First-principles data

crystal	space group	case	functional	remark	volume per atom [A^3/atom]	measured
cesium potassium indium bromide (Cs₂KInBr₄)	P2/m	at 6 GPa	r2SCAN	-	32.8	-
beta-BaZrF₆	-	-1.5% biaxial strain in the (001) plane	PET-OMat-S (machine-learned potential)	-	15.5	unstrained BaZrF6 (Cmme): volume = 15.02 Å³/atom (293 K, diffraction)
BeB₂C₂	Pnnm	-	revTPSS	-	7.4	-
Zn2SiGeSe6	R3	-0.75% uniaxial strain along [0001]	HSE06+D3(BJ)	-	20.5	-
potassium magnesium zirconium sulfide (K₂MgZrS₄)	P2/m	-	LDA	-	21.8	-
SrLi2GeS2Se2	C2	-	TM	doubtful: the cell isn't fully relaxed	22.0	-
Zr₄Si₄Se₃S	I4mm	-	r2SCAN	-	18.6	-
Ga2AlAs3	P3m1	-	MACE-MPA-0 (machine-learned potential)	-	23.6	-
zirconium titanium carbide (Zr₃TiC)	Pm3̄m	-	HSE06	-	18.8	-
ecandrewsite (ZnTiO₃)	-	-	SevenNet-0 (machine-learned potential)	-	10.7	-
cerium iron cobalt phosphide (CeFeCoP₂)	I4̄m2	-	PBEsol	-	14.2	-
SrGa2Po4	I422	-	r2SCAN	-	36.0	-